Formula  Space group  System  Method  Remark  Result  measured
AlGa3NSb3  Pm, no. 6  -  optB88-vdW  doubtful: it includes the strain energy of another functional's geometry  energy of formation -0.11 eV/atom  -
Fr2CuAgS4  Amm2  -  GGA-PBEsol  -  mean electron mass 0.77 m_e  -
CdIn2MgPt2  P-4m2, no. 115  -  BEEF-vdW  -  density of states within about 0.2 eV of the Fermi level 0.430 states/eV per atom  -
GeTaTi  P-62m, no. 189  -  MACE-MPA-0 (machine-learned potential)  -  volume 16.1 Å³/atom  -
BiSb3Te6  Cm, no. 8  -  r2SCAN+D3(BJ)  -  energy of formation -0.16 eV/atom  -
N4Ta3W  P-6m2, no. 187  -  r2SCAN-L  -  density of states within about 0.2 eV of the Fermi level 0.301 states/eV per atom  -
S5Sn4Sr2Te  C2, no. 5  -  HSE  -  theoretical band gap 1.37 eV  -
cadmium fluoride  P3m1, no. 156  -  rVV10  without LO-TO splitting  top optical phonon 317 cm-1  CdF2 (Fm-3m): highest zone-centre phonon 315 cm⁻¹ (300 K, Raman scattering)
MgZnCdBeSe4  I-4  -  MACE-MPA-0 (machine-learned potential)  -  shear modulus (Hill average) 23.78 GPa; Young's modulus (Hill average) 62.21 GPa; elastic constant C11 76.90 GPa; elastic constant C12 43.83 GPa; elastic constant C13 43.97 GPa; elastic constant C33 69.61 GPa  -
A15 V3Pt  Pm-3n  -  RPA@r2SCAN  -  energy of formation -0.46 eV/atom  -
CaIr2Zr  P4/mmm, no. 123  -4.5% (001) biaxial strain  r2SCAN+SOC  -  theoretical band gap 0.00 eV  -
IrZr5  Cmmm, no. 65  in the Nb5Ir lattice  HSE  without LO-TO splitting  top optical phonon 244 cm-1  -
As2Ba  C2/c, no. 15  -  r²SCAN  without LO-TO splitting  top optical phonon 146 cm-1  -
O6Sc2SnSr  R3, no. 146  -  r²SCAN  without LO-TO splitting  top optical phonon 682 cm-1  -
GaAl4P5  I-4m2  on the lattice of GaAl4As5  HSE  -  theoretical band gap 2.47 eV  -
GaIr2Nb  I4/mmm, no. 139  -  GGA-PBEsol  -  density of states within about 0.2 eV of the Fermi level 0.349 states/eV per atom; mean Fermi velocity 3.927 10⁵ m/s; shear modulus (Hill average) 81.48 GPa; Young's modulus (Hill average) 222.1 GPa; elastic constant C11 327.2 GPa; elastic constant C12 257.8 GPa  -
AgCo3NbNi  R3m, no. 160  -  HSE  doubtful: the cells may be in different spin or electronic states, so their differences needn't come from the stated change  net moment 0.88 μB/atom  -
arsenic oxychloride  P4/nmm, no. 129  in the SbOCl lattice  LDA  -  theoretical band gap 1.35 eV  -
HgSe2Te3Zn4  R3m, no. 160  -  PET-OMat-S+D3(BJ) (machine-learned potential)  without LO-TO splitting  top optical phonon 216 cm-1  -
CsScTe2  R-3m  -  r²SCAN  without LO-TO splitting  top optical phonon 232 cm-1  -
Cd4In2S8Zn  I-4m2, no. 119  -  r2SCAN0  -  theoretical band gap 3.10 eV  -
Ca2F6Mg  P-31m, no. 162  +3% strain applied along the [0001] axis  GGA-PBEsol  -  static permittivity 6.9  -
manganese thiogallate  P-3m1, no. 164  -  HSE  not the ground state; doubtful: it includes the strain energy of another functional's geometry  energy of formation -0.90 eV/atom  -
AgNiP  P4/nmm, no. 129  -  r²SCAN  -  theoretical band gap 0.00 eV  -